Simulation summary

compound, symmetry, case, expt., theory, remark, result
Ruddlesden-Popper Fe₂O₆Sr₃, I4/mmm, +2.4% biaxial strain in the (110) plane, -, rigid-ion Morse (force field), -, strain-induced change in total energy 11.57 meV/atom; average in-plane stress (σxx + σyy)/2 (tensile > 0) 5.298 GPa
AlIn₂N₃, P-3m1, -, -, DFT (r2SCAN), -, calculated lowest direct bandgap 1.686 eV
1T-Li₂MnO₂, -, -, -, vdW-DF, -, largest local spin magnetic moment μ_spin 4.556 μB
Au6GaAlF12, R-3m, -, -, DFT (PBEsol), -, lattice parameter along the a axis 6.452 Å; cell length c 23.16 Å; D_calc 8.987 g/cm^3; average nearest-neighbor distance ⟨dNN⟩ 2.035 Å
Hf2ZrSe6, P-3m1, -0.8% biaxial strain in the (0001) plane, -, rev-vdW-DF2, -, atomic volume 25.1 A^3/atom
PtZnAl4, I422, "+1.6% uniaxial strain along [001], other dimensions held", -, DFT (LDA), -, density of states N(E) averaged over approximately EF ± 0.2 eV 0.356 states/eV per atom; strain-induced change in total energy 2.482 meV/atom; σ_uniaxial (tensile > 0) 3.112 GPa
GeSi2N4, Imma, +3.38% shear strain between [010] and [001], -, DFT (PBEsol), without LO-TO splitting, highest phonon wavenumber at q = 0 (without LO–TO splitting) 905 cm⁻¹
Ge₅Si, Imm2, "+1% biaxial strain in the (001) plane, other dimensions held", -, Tersoff (force field), -, lowest ω_opt(Γ) (< 0 if imaginary) 132.9 cm⁻¹
alpha-PbO2-type stannic oxide, Pbcn, -, "SnO2 (Pbcn): band gap 3.74 eV (film, optical transmission)", WC, -, calculated lowest direct bandgap 1.214 eV
O₄TiV, Cmmm, +1% biaxial strain in the (001) plane, -, DFT (LDA), -, total magnetic moment per atom 0.16 Bohr magnetons per atom
B₄Co₂Os₃Sc₂, Pbam, -, -, DFT (PBE), -, lattice parameter along the a axis 8.333 Å; length of lattice vector b 9.557 Å; cell length c 3.050 Å
GeSiO3, R-3, -, -, DFT (LDA), -, atomic volume 11.6 A^3/atom
zirconium monocarbide, P6₃/mmc, at 5 GPa, -, r²SCAN+rVV10+SOC, -, electronic DOS g(EF) 0.145 states/eV per atom
zinc-blende gallium(III) nitride, F-43m, +0.75% uniaxial strain along [111], unstrained GaN (P63mc): volume 11.52 Å³/atom (diffraction), DFT (LDA), -, atomic volume 11.6 A^3/atom
WC-type tantalum mononitride, -, -3% biaxial strain in the (0001) plane, unstrained TaN (P-6m2): volume 10.78 Å³/atom (diffraction), PET-MAD-S 1.6 (machine-learned potential), -, atomic volume 10.2 A^3/atom
hexagonal gadolinium(III) chloride, -, "+2% uniaxial strain along [0001], other dimensions held", -, DFT (PBEsol), doubtful, reciprocal of the direction-averaged inverse hole effective mass 1.823 m_0